Calculations on BeZnSe2 (P-4m2) with PBEsol yield a lowest ω_opt(Γ) (< 0 if imaginary) of 97.74 cm^-1, a mean high-frequency relative permittivity of 6.701, a directionally averaged long-wavelength refractive index of 2.589 and a birefringence (n_e − n_o) of 0.020.
Calculations on magnesium boronitride (Mg3BN3) (P4/mmm) (+1.6% equibiaxial strain in (001), other strain components zero) with optB88-vdW yield a strain energy E_s of 4.392 meV atom⁻¹ and an average in-plane stress (tensile positive) of 4.031 GPa.
Calculations on LaFeNiSi2 (I-4m2) with PBEsol yield a formation enthalpy of -0.7 eV per atom.
With r2SCAN+rVV10, we obtain for Au2Ag3 (R-3m) a volume per atom of 17 Å³/atom.
With MACE-MPA-0 (machine-learned potential), we obtain for TaSiC2 (Pmn2_1) a formation enthalpy of 0.0 eV per atom.
Calculations on LiCuIn2Te2Se2 (Fmm2) with HSE06 yield a highest phonon frequency at q = 0 for the cell used in the calculation of 336.5 cm^-1 and a ΔE_mix vs. I-42m LiCuIn2Te4 and I-42m LiCuIn2Se4 of 15.7 meV atom⁻¹.
Calculations on Sr4Mg2BiAsSb2 (Pm) (lattice fixed to that of Ba4Mg2BiAsSb2) with r2SCAN yield a lowest ω_opt(Γ) (< 0 if imaginary) of 32.10 cm^-1.
With HSE06+D3(BJ), we obtain for TiW3S5Te3 (P3m1) a C33 of 95.36 GPa, a C44 of 27.36 GPa and a Poisson's ratio (Voigt–Reuss–Hill average) of 0.252.
Calculations on AgInTe2 (I-42d) (+0.75% uniaxial strain along [110]) with PET-MAD-S 1.6 (machine-learned potential) (remark: without LO-TO splitting) yield a maximum zone-center phonon frequency (no LO-TO splitting) of 161 cm^-1. Experimentally, unstrained AgInTe2 (I-42d) has a highest zone-centre phonon of 168 cm⁻¹ (far-infrared reflectivity).
With PBEsol, we obtain for GeSi11 (P-4m2) a formation enthalpy of 0.0 eV per atom.
With LDA, we obtain for TaFePtPd (I-4m2) (biaxial ε_∥ = +2%, (001) plane) a net magnetic moment μ of 0.4 μ_B/atom.
With DD-RSH-CAM, we obtain for chalcopyrite zinc silicon diarsenide (I-42d) a theoretical band gap of 1.7 eV. Experiment gives ZnSiAs2 (I-42d) a band gap of 1.74 eV.